At the PBE level, a freestanding sheet of VSn$_{2}$S$_{6}$ (+1% biaxial strain in its plane) (remark: doubtful) shows a D(E) averaged from about 0.2 eV below to about 0.2 eV above E$_{F}$ of 0.425 states/eV per atom, a strain-induced change in total energy of 2.033 meV/atom and a mean normal membrane stress (tension positive) of 0.780 N/m.
According to PBEsol, TiTaNbN$_{3}$ (space group Imm2, no. 44) (+0.5% uniaxial strain along [010]) has a D(E) averaged from about 0.2 eV below to about 0.2 eV above E$_{F}$ of 0.405 states/eV per atom, a strain-induced change in total energy of 0.528 meV/atom and a uniaxial stress (tension positive) of 3.346 GPa.
According to PBEsol, SrPb$_{3}$ (space group Pm-3m, no. 221) (remark: doubtful) has a D(E) averaged from about 0.2 eV below to about 0.2 eV above E$_{F}$ of 0.451 states/eV per atom and an average Fermi velocity of 4.654 10⁵ m/s.
At the rev-vdW-DF2 level, TaSbBr (space group P3m1, no. 156) (on the lattice of TaSbI) shows a D(E) averaged from about 0.2 eV below to about 0.2 eV above E$_{F}$ of 0.830 states/eV per atom and an average Fermi velocity of 3.153 10⁵ m/s.
According to PBEsol, TaAl (space group P4/mmm) has a D(E) averaged from about 0.2 eV below to about 0.2 eV above E$_{F}$ of 0.371 states/eV per atom, an average Fermi velocity of 5.682 10⁵ m/s, an elastic tensor component C$_{11}$ of 364.8 GPa, an elastic tensor component C$_{12}$ of 37.43 GPa, an elastic tensor component C$_{13}$ of 116.4 GPa and an elastic tensor component C$_{33}$ of 234.9 GPa.
According to LDA, MoReSe$_{4}$ (space group Cm, no. 8) (on the lattice of MoReS4) has a D(E) averaged from about 0.2 eV below to about 0.2 eV above E$_{F}$ of 0.362 states/eV per atom.
At the PBE level, Zr$_{3}$VC$_{4}$ (space group Pm-3m, no. 221) (+2% biaxial strain in the (110) plane) shows a D(E) averaged from about 0.2 eV below to about 0.2 eV above E$_{F}$ of 0.368 states/eV per atom.
At the PBEsol level, SrCaCd4Bi4 (space group P2/m) (+3% biaxial strain in the (001) plane, other dimensions held) (remark: doubtful: the average over energy may be far from the value at the Fermi level itself, and can even change the other way) shows a D(E) averaged from about 0.2 eV below to about 0.2 eV above E$_{F}$ of 0.049 states/eV per atom.
At the PBE level, ordered Zr$_{0.25}$Hf$_{0.75}$Si (space group Pmm2, no. 25) (at 3 GPa) shows a D(E) averaged from about 0.2 eV below to about 0.2 eV above E$_{F}$ of 0.452 states/eV per atom.
According to r²SCAN, δ-titanium nitride has a D(E) averaged from about 0.2 eV below to about 0.2 eV above E$_{F}$ of 0.409 states/eV per atom and an average Fermi velocity of 7.265 10⁵ m/s.
According to r²SCAN, Mg$_{2}$PtPd (space group Fm-3m, no. 225) (+0.5% uniaxial strain along [111]) has a D(E) averaged from about 0.2 eV below to about 0.2 eV above E$_{F}$ of 0.347 states/eV per atom, an average Fermi velocity of 8.153 10⁵ m/s, a strain-induced change in total energy of 0.216 meV/atom and a uniaxial stress (tension positive) of 0.925 GPa.
At the LDA level, a sheet of VTaAs2Br2 (+1% biaxial strain in its plane) shows a D(E) averaged from about 0.2 eV below to about 0.2 eV above E$_{F}$ of 1.082 states/eV per atom and a highest spin moment of any atom of 0.000 μ_B.
At the r²SCAN level, Au$_{3}$CuNi$_{2}$Sn$_{2}$ (space group Amm2, no. 38) (-3.6% uniaxial strain along [100]) shows a D(E) averaged from about 0.2 eV below to about 0.2 eV above E$_{F}$ of 0.461 states/eV per atom, a strain-induced change in total energy of 6.467 meV/atom and a uniaxial stress (tension positive) of -3.069 GPa.
At the vdW-DF-C09 level, NiAs-type titanium monosulfide (+3% uniaxial strain along [11-20], other dimensions held) shows a D(E) averaged from about 0.2 eV below to about 0.2 eV above E$_{F}$ of 0.586 states/eV per atom, a strain-induced change in total energy of 8.278 meV/atom and a uniaxial stress (tension positive) of 5.935 GPa.
At the PBEsol level, PtAu4 (space group Im-3m) (remark: doubtful) shows a D(E) averaged from about 0.2 eV below to about 0.2 eV above E$_{F}$ of 0.460 states/eV per atom.
According to r²SCAN, MnFeGa (space group P6$_{3}$/mmc, no. 194) has a D(E) averaged from about 0.2 eV below to about 0.2 eV above E$_{F}$ of 0.386 states/eV per atom, a spin polarization P close to the Fermi level of -2.04 % and a highest spin moment of any atom of 3.411 μ_B.
At the PW91 level, RhCo (space group R-3m, no. 166) (+3.6% biaxial strain in the (11-20) plane, other dimensions held) shows a D(E) averaged from about 0.2 eV below to about 0.2 eV above E$_{F}$ of 1.556 states/eV per atom, an average Fermi velocity of 3.287 10⁵ m/s, a spin polarization P close to the Fermi level of -39.69 %, a highest spin moment of any atom of 1.933 μ_B, a strain-induced change in total energy of 45.28 meV/atom and a half-trace of the in-plane stress tensor (compression negative) of 14.52 GPa.
At the r²SCAN level, Ta3Si5 (space group P4/mmm) (at 15 GPa) shows a D(E) averaged from about 0.2 eV below to about 0.2 eV above E$_{F}$ of 0.697 states/eV per atom.
According to PBE, Co2IrSi6 (space group Immm) has a D(E) averaged from about 0.2 eV below to about 0.2 eV above E$_{F}$ of 0.361 states/eV per atom.
At the PBEsol level, ordered PtNiGe$_{0.5}$Si$_{1.5}$ (space group Pm, no. 6) shows a D(E) averaged from about 0.2 eV below to about 0.2 eV above E$_{F}$ of 0.316 states/eV per atom.
At the PBEsol level, CoPdNiSi$_{6}$ (space group Imm2, no. 44) (+0.8% uniaxial strain along [010]) shows a D(E) averaged from about 0.2 eV below to about 0.2 eV above E$_{F}$ of 0.177 states/eV per atom, a strain-induced change in total energy of 0.251 meV/atom and a uniaxial stress (tension positive) of 0.786 GPa.
At the PBE level, TiVAl$_{2}$ (space group P4/mmm, no. 123) shows a D(E) averaged from about 0.2 eV below to about 0.2 eV above E$_{F}$ of 0.781 states/eV per atom and an average Fermi velocity of 3.657 10⁵ m/s.
According to LDA, NbMoSe3Te (space group P3m1) has a D(E) averaged from about 0.2 eV below to about 0.2 eV above E$_{F}$ of 0.503 states/eV per atom.
At the PBEsol level, rocksalt tantalum carbide (space group Fm-3m, no. 225) (at 7.5 GPa) shows a D(E) averaged from about 0.2 eV below to about 0.2 eV above E$_{F}$ of 0.307 states/eV per atom, an average Fermi velocity of 9.767 10⁵ m/s, an intraband plasma frequency ω$_{p}$ (isotropic average) of 8.404 eV and a ρ × λ (directional average) of 6.882 10⁻¹⁶ Ω m². As measured, TaC (Fm-3m) at ambient pressure has a plasma energy of 7.9 eV (fit to optical phase data).
According to r2SCAN+rVV10, TiPtS$_{2}$Se$_{2}$ (space group C2/m, no. 12) (on the lattice of SnPtS2Se2) has a D(E) averaged from about 0.2 eV below to about 0.2 eV above E$_{F}$ of 0.236 states/eV per atom.
According to PBE, MnFe$_{2}$ (space group Fmmm, no. 69) (-4.5% biaxial strain in the (001) plane, other dimensions held) has a D(E) averaged from about 0.2 eV below to about 0.2 eV above E$_{F}$ of 1.063 states/eV per atom, an average Fermi velocity of 3.347 10⁵ m/s, a spin polarization P close to the Fermi level of 38.24 %, a highest spin moment of any atom of 2.072 μ_B, a strain-induced change in total energy of 85.93 meV/atom and a half-trace of the in-plane stress tensor (compression negative) of -29.67 GPa.
At the r²SCAN level, AuInTeSe (space group R3m, no. 160) (on the lattice of AuBiTeSe) shows a D(E) averaged from about 0.2 eV below to about 0.2 eV above E$_{F}$ of 0.531 states/eV per atom and an average Fermi velocity of 5.103 10⁵ m/s.
At the PBE level, Sr$_{2}$FeNiO$_{6}$ (space group P4/mmm, no. 123) shows a D(E) averaged from about 0.2 eV below to about 0.2 eV above E$_{F}$ of 0.612 states/eV per atom and a highest spin moment of any atom of 2.674 μ_B.
According to PBE, ordered Hg$_{0.5}$Mg$_{0.5}$Se$_{0.5}$Te$_{0.5}$ (space group P4/mmm, no. 123) has a D(E) averaged from about 0.2 eV below to about 0.2 eV above E$_{F}$ of 0.282 states/eV per atom and an average Fermi velocity of 7.065 10⁵ m/s.
According to TPSS, Sr$_{2}$CdAlBi$_{4}$ (space group I-4m2, no. 119) (-3% biaxial strain in the (001) plane) has a D(E) averaged from about 0.2 eV below to about 0.2 eV above E$_{F}$ of 0.262 states/eV per atom.
At the optB88-vdW level, Ta2MoCN2 (space group P-6m2) shows a D(E) averaged from about 0.2 eV below to about 0.2 eV above E$_{F}$ of 0.317 states/eV per atom.
At the PBE level, ε-Ti2N (space group P42/mnm) (-0.8% biaxial strain in the (001) plane) shows a D(E) averaged from about 0.2 eV below to about 0.2 eV above E$_{F}$ of 0.498 states/eV per atom, a strain-induced change in total energy of 2.621 meV/atom and a half-trace of the in-plane stress tensor (compression negative) of -3.649 GPa.